Computed values

Q: What does GW (G0W0 from r²SCAN) give for delta-GaSe?
A: The theoretical bandgap is 2.12 eV.
Measurements on GaSe (P63mc) find a band gap of 3.5 eV (film, 1 layer, 77 K, scanning tunnelling spectroscopy).

Q: What does rVV10 give for C25H20BrNO3 (P1) (remark: without LO-TO splitting)?
A: The highest-frequency Γ mode without LO–TO splitting is 3172 cm-1.

Q: What does r²SCAN+D3(BJ) give for orthorhombic L-cysteine (C<sub>3</sub>H<sub>7</sub>NO<sub>2</sub>S)?
A: The average volume per atom is 9.3 Å3/atom.
In the lab, it shows a volume of 9.40 Å³/atom (30 K, diffraction).

Task: estimate the hybrid DFT (HSE06) result for a sheet of CrOCl (-0.5% uniaxial strain in its plane, at right angles to a shortest lattice vector).
Answer: maximum spin magnetic moment on a single atom 2.910 Bohr magnetons